First-principles data

Iodine substituting for selenium (site 1 of 7) in a sheet of In2Ga6Se7S (1 out of 14) was studied in DFT (r2SCAN), where its unit cell dimension a equals 3.835 Å, its b equals 13.37 Å, its thickness t measured between outermost atomic centres equals 5.354 Å, its average bond length at the dopant site (3 nearest neighbors) equals 2.960 Å and its per-atom area change ΔA/A0 equals 1.641 %.

Within DFT (r2SCAN), Sc substituting for Ti in TiMoMn4 (F-43m) (1 in 4) is found to have a unit cell dimension a of 6.672 Å, an average bond length at the dopant site (16 nearest neighbors) of 2.823 Å and a change in cell volume per atom of 1.121 %.

MoIr3 (P63/mmc) was studied in DFT-PBEsol, where its unit cell dimension a equals 5.479 Å and its c lattice constant equals 4.371 Å. Experiment gives it a = 5.487, c = 4.385 Å (diffraction).

Within DFT (r2SCAN), magnesium substituting for thallium in mercury thallium tin iodide HgTl2SnI4 (C2/m) (16.7% Mg-doped) is found to have a unit cell dimension a of 13.80 Å, a b of 5.029 Å, a c lattice constant of 9.678 Å, an average bond length at the dopant site (8 nearest neighbors) of 3.456 Å and a change in cell volume per atom of -0.435 %.